| Compound | Space group | System | Method | Remark | Result | observed |
|---|---|---|---|---|---|---|
| rhombohedral Sn2CdMgO6 | R3 | ε_biax = -1% in the (0001) plane | PBEsol | - | electron effective mass 0.23 m_e | - |
| orthorhombic TaNb3As2Bi2 | Pmm2 | - | r2SCAN | - | volume 20.3 Å³/atom | - |
| MnBr2 | - | sheet, +1.5% biaxial strain in its plane | MACE-MPA-0 (machine-learned potential) | - | lowest optical phonon at the zone centre (negative if imaginary) 69.79 cm⁻¹ | - |
| tetragonal SnCuBaTe4 | I-4 | - | PBEsol | - | density of states within about 0.2 eV of the Fermi level 0.597 states/eV per atom | - |
| Zr2Nb3C2N3 | Cm | - | r2SCAN | doubtful | density of states at the Fermi level 0.321 states/eV per atom | - |
| rhombohedral AgNaBrI | R3m | - | PBE | - | lattice constant a 4.412 Å; lattice constant c 20.94 Å; density 4.766 g/cm³; mean distance to the nearest neighbour 2.972 Å | - |
| inverse spinel copper cobaltite | Imma | - | PBE+U | - | formation energy -1.19 eV/atom | - |
| Fe3CoNi2 | Pmmm | - | PBE | - | longest distance from Co to its first shell of neighbours 2.543 Å | - |
| hcp Cu | P63/mmc | - | PBE | without LO-TO splitting | highest zone-center phonon 242 cm-1 | - |
| rhombohedral RuBiO3 | R3c | - | PBE | - | volume 12.4 Å³/atom | - |
| orthorhombic BiSbO2Se2 | Cmmm | - | PBE | - | lattice constant a 7.453 Å; lattice constant b 10.81 Å; lattice constant c 3.224 Å; density 6.657 g/cm³; mean distance to the nearest neighbour 2.369 Å | - |
| monoclinic Ge4Se3Te | Pm | - | r2SCAN+rVV10 | - | formation energy -0.15 eV/atom | - |
| cubic TlZr3 | Pm-3n | - | PBEsol | - | volume 21.8 Å³/atom | - |
| tetragonal SnPbBa2Cl8 | P4mm | - | PET-MAD-S 1.6+D3(BJ) (machine-learned potential) | - | lowest optical phonon at the zone centre (negative if imaginary) -25.45 cm⁻¹ | - |
| zinc-blende aluminum phosphide | - | ε_biax = +2.25% in the (001) plane | PET-OMAD-S (machine-learned potential) | - | volume 20.9 Å³/atom | - |
| orthorhombic NbZrSi2 | Pmmm | - | optB88-vdW | - | density of states within about 0.2 eV of the Fermi level 0.555 states/eV per atom; mean Fermi velocity 5.206 10⁵ m/s | - |
| hexagonal Pb2Os3La | P6/mmm | pressure: 3 GPa | r2SCAN | - | density of states within about 0.2 eV of the Fermi level 1.104 states/eV per atom | - |
| monoclinic Al4CuPtIr2 | Pm | +1% uniaxial strain parallel to [100] | PBE | - | volume 14.4 Å³/atom | - |
| KIn2CSb | P4mm | -1.5% biaxial strain in the (001) plane | PBE | - | energy relative to the unstrained cell 2.603 meV/atom; mean in-plane stress, positive in tension -0.849 GPa | - |
| hexagonal Mo3W2NbS6Se6 | P-62m | -3% uniaxial strain parallel to [0001] | rev-vdW-DF2 | - | volume 18.8 Å³/atom | - |
| AsSb3Se3Te3 | Cm | - | optB88-vdW | - | electron effective mass 0.14 m_e | - |
| rhombohedral Sn2ZnCuO6 | R3 | - | PBE+D3 | - | density of states at the Fermi level 0.484 states/eV per atom; spin polarisation near the Fermi level -100 %; largest spin moment on one atom 0.623 μB | - |
| β-silicon nitride | - | - | LAK | doubtful: it includes the strain energy of another functional's geometry | formation energy -1.28 eV/atom | formation enthalpy -828 kJ/mol (powder, 298.15 K, fluorine combustion calorimetry) |
| cubic GaMn3 | Pm-3n | - | PBE | not the ground state | volume 11.5 Å³/atom | - |
| trigonal MoZrN2 | P-3m1 | - | r2SCAN | - | volume 11.1 Å³/atom | - |
| tetragonal PbSiS4 | P-4m2 | - | LDA | - | formation energy -0.26 eV/atom | - |
| monoclinic Ga8Se7S | Pm | - | r2SCAN+D4 | doubtful: it includes the strain energy of another functional's geometry | formation energy -0.69 eV/atom | - |
| B3 aluminum arsenide | - | -0.75% uniaxial strain parallel to [111] | WC | doubtful: the result may have an error that comes from the set-up or the analysis | electron effective mass 0.31 m_e | unstrained AlAs (F-43m): electron mass 0.34 m_e (300 K, density-of-states, per valley) |
| trigonal AlScP2 | P3m1 | - | LDA | - | lowest optical phonon at the zone centre (negative if imaginary) 69.27 cm⁻¹ | - |
| rhombohedral NiFe5O8 | R-3m | ε_biax = +1% in the (0001) plane | PBE | not the ground state | lattice constant a 6.020 Å; lattice constant c 14.54 Å; density 5.085 g/cm³; mean distance to the nearest neighbour 1.969 Å; shortest distance from Fe to its first shell of neighbours 1.920 Å; longest distance from Fe to its first shell of neighbours 2.074 Å | - |
| hexagonal AlMg14Sb | P-6m2 | - | r2SCAN | - | density of states within about 0.4 eV of the Fermi level 0.370 states/eV per atom | - |
| orthorhombic hafnium titanate | Pmn21 | uniaxial ε_[010] = +3%, ε_⊥ = 0 | PBEsol | - | mean distance to the nearest neighbour 1.904 Å; shortest distance from Hf to its first shell of neighbours 1.974 Å; longest distance from Hf to its first shell of neighbours 2.090 Å | - |